Simulation summary

Formula, Symmetry, Functional, Remark, Highest Γ-point phonon frequency [cm⁻¹], measured
MgLa3Al, Cmcm, GGA-PBEsol, without LO-TO splitting, 221, -
monoclinic YS2, #12, GGA-PBEsol, without LO-TO splitting, 501, -
tetragonal PbSn4S5, #79, MACE-MPA-0 (machine-learned potential), without LO-TO splitting, 206, -
trigonal AuCu2InSn4, #164, PET-OMAD-S (machine-learned potential), without LO-TO splitting, 184, -
rhombohedral NiAgCu3, #160, GGA-PBEsol, without LO-TO splitting, 268, -
orthorhombic CuInS2, #62, PET-OMAD-S (machine-learned potential), without LO-TO splitting, 357, CuInS2 (I-42d): highest zone-centre phonon 328 cm⁻¹ (infrared spectroscopy)
rhombohedral Pt3Ag2, #166, EAM (force field), without LO-TO splitting, 173, -
hexagonal ThPtIn, #189, PET-OMat-S (machine-learned potential), without LO-TO splitting, 161, -